Calculated properties

| formula | symmetry | case | method | remark | result | lab value |
|---|---|---|---|---|---|---|
| zinc metasilicate | Imm2, No. 44 | +2.4% axial strain in the [100] direction | DFT-PBE | - | conduction-band effective mass 0.32 mₑ | - |
| zinc pyroarsenate | C2/m, No. 12 | - | DFT-PBE | - | min. As–1NN distance 1.709 angstrom; first-shell As bond distance (max.) 1.746 angstrom | - |
| Hf3ZrSe8 | - | free-standing 2D crystal, under an in-plane biaxial strain of +0.75% | DFT (r2SCAN) | - | strain energy Es 1.150 meV per atom; average in-plane stress (tensile positive) 0.653 N/m | - |
| 2H-copper indium oxide | P6_3/mmc, No. 194 | +3.6% biaxial strain in (0001), no Poisson relaxation | r2SCAN+D3(BJ) | without LO-TO splitting | highest Γ-point phonon frequency 680 cm^-1 | unstrained CuInO2 (3-layer polytype, R-3m): highest zone-centre phonon = 678 cm⁻¹ (powder, Raman) |
| Nb5O12 | C2, No. 5 | - | DFT-PBEsol | - | N(E) within ~0.4 eV of EF 0.263 states/eV per atom | - |
| Ba2ZrTiO6 | P4/mmm, No. 123 | +1.5% axial strain in the [001] direction | DFT (LDA) | - | lattice parameter a 4.053 angstrom; lattice parameter c 8.187 angstrom; density 6.292 g/cc; average nearest-neighbor distance ⟨dNN⟩ 2.157 angstrom; first-shell Ti bond distance (max.) 2.027 angstrom; average transverse strain -0.330 % | - |
| Ti2S2Se | - | free-standing 2D crystal | DFT (r2SCAN) | - | N(E) within ~0.2 eV of EF 0.708 states/eV per atom | - |
| KNaI2 | R-3m, No. 166 | +3% biaxial strain in (0001), no Poisson relaxation | GW (G0W0@PBE) | - | computed bandgap energy 5.75 eV | - |
| LuGaAl2O6 | R3 | - | DFT-PBE | - | second-order elastic constant C13 96.77 GPa; second-order elastic constant C33 278.5 GPa; second-order elastic constant C44 81.89 GPa; Poisson's ratio (Hill) 0.298; polycrystalline P-wave velocity 6.814 km s⁻¹; shear sound speed (polycrystalline) 3.656 km s⁻¹ | - |
| lanthanum scandate | P3m1, No. 156 | - | DFT-PBE | - | computed bandgap energy 3.48 eV | LaScO3 (Pnma): band gap = 6.0 eV (onset of optical conductivity) |
| Hf3TiN4 | Pm-3m | +1.5% uniaxial strain along [111], other dimensions held | DFT (r2SCAN) | - | N(E) within ~0.2 eV of EF 0.382 states/eV per atom; axial stress under uniaxial loading (tensile positive) 6.822 GPa | - |
| 8H-SiC | P63mc | -4.5% uniaxial strain along [0001] | DFT (LDA) | - | volume per atom 9.8 Å^3/atom | unstrained SiC (8-layer polytype, P63mc): volume = 10.34 Å³/atom (diffraction) |
| AgCuSn | I4/mmm | +2.4% uniaxial strain along [110] | DFT-PBEsol | - | N(E) within ~0.2 eV of EF 0.332 states/eV per atom | - |
| Nb4AsP3 | Cm | -0.8% biaxial strain in the (100) plane | DFT-PBE | - | lattice parameter a 12.06 angstrom; lattice parameter b 3.334 angstrom; lattice parameter c 6.735 angstrom; density 6.890 g/cc; average nearest-neighbor distance ⟨dNN⟩ 2.543 angstrom; min. P–1NN distance 2.532 angstrom | - |
| monoclinic InGaO3 | - | - | HSE06@PBE | - | computed bandgap energy 3.37 eV | band gap = 3.3 eV (β-Ga2O3 type, approximate) |
| WMnB8 | P2/m, No. 10 | - | LAK | - | magnetization M 0.07 Bohr magnetons per atom | - |
| Ca3O2Se | I4/mmm, No. 139 | - | MACE-MPA-0 (machine-learned potential) | - | volume per atom 18.8 Å^3/atom | - |
| Li2Ni3NbO8 | P6_3mc, No. 186 | (0001) plane strained biaxially by -4.5% | DFT-PBE | doubtful: the average over energy may be far from the value at the Fermi level itself, and can even change the other way | N(E) within ~0.4 eV of EF 0.357 states/eV per atom; spin polarization near the Fermi level 81.85 % | - |
| cubic STO | - | - | r2SCAN+rVV10 | - | modulus of rigidity (Hill average) 125.2 GPa; modulus of elasticity (Hill average) 309.0 GPa; second-order elastic constant C11 363.7 GPa; second-order elastic constant C12 109.2 GPa; second-order elastic constant C44 123.8 GPa | shear modulus = 115 GPa, Young's modulus = 267 GPa, C11 = 316 GPa (cubic, single crystal, 298 K, adiabatic), C12 = 104 GPa (cubic perovskite, resonant ultrasound spectroscopy), C44 = 124 GPa (cubic perovskite, 298 K) |
| Zn3SSe2 | Cmcm, No. 63 | - | hybrid DFT (HSE06) | - | computed bandgap energy 1.54 eV | - |
| ZnCdW2O8 | P2, No. 3 | +0.8% axial strain in the [100] direction | DFT (r2SCAN) | - | lattice parameter a 4.894 angstrom; lattice parameter b 5.833 angstrom; lattice parameter c 5.006 angstrom; density 7.827 g/cc; average nearest-neighbor distance ⟨dNN⟩ 1.893 angstrom; min. W–1NN distance 1.793 angstrom | - |
| hafnium nitride | P6_3/mmc, No. 194 | lattice parameters set to NbN values | DFT (LDA) | - | N(E) within ~0.2 eV of EF 0.289 states/eV per atom; mean Fermi velocity ⟨vF⟩ 5.530 10⁵ m/s | - |
| calcium fluoride | P4_2/mnm, No. 136 | 2.5 GPa | PBEsol+D3(BJ) | - | computed Eg^dir 6.953 eV | CaF2 (Fm-3m) at ambient pressure: smallest direct gap = 12.1 eV (far-UV reflectance) |
| palladium monosilicide | Pmmn, No. 59 | - | DFT-PBEsol | - | volume per atom 14.0 Å^3/atom | PdSi (Pnma): volume = 14.51 Å³/atom (diffraction) |
| Bi2RuTiO6 | P4/mmm, No. 123 | - | SevenNet-0 (machine-learned potential) | without LO-TO splitting | highest Γ-point phonon frequency 674 cm^-1 | - |
| wurtzite zinc sulphide | P6_3mc, No. 186 | wurtzite starting geometry | DFT-PBE | - | formation enthalpy -0.80 eV/atom | ZnS (zinc blende, F-43m): formation enthalpy = -49.2 kcal/mol (298 K) |
| TiIn2 | I4/mmm, No. 139 | - | DFT-PBEsol | - | density 7.457 g/cc; average nearest-neighbor distance ⟨dNN⟩ 2.929 angstrom; lattice parameter a 3.110 angstrom; lattice parameter c 12.78 angstrom; average distance from the In site to its 12 nearest neighbors 3.128 angstrom | - |
| CoNiGeSi | Pm, No. 6 | - | MACE-MPA-0 (machine-learned potential) | - | lowest zone-center optical phonon frequency (negative if imaginary) 127.5 cm^-1 | - |
| AgH4AsO4 | P2/m, No. 10 | - | DFT (LDA) | - | conduction-band effective mass 0.61 mₑ | - |
| TiW6 | Fmmm, No. 69 | - | AM05 | - | computed bandgap energy 0.00 eV | - |
| In3P2As | I-4m2, No. 119 | - | DFT (r2SCAN) | - | volume per atom 26.6 Å^3/atom | - |
| HfTaNb2N4 | C2/m, No. 12 | +2% axial strain in the [100] direction | PET-OMat-S (machine-learned potential) | - | volume per atom 11.3 Å^3/atom | - |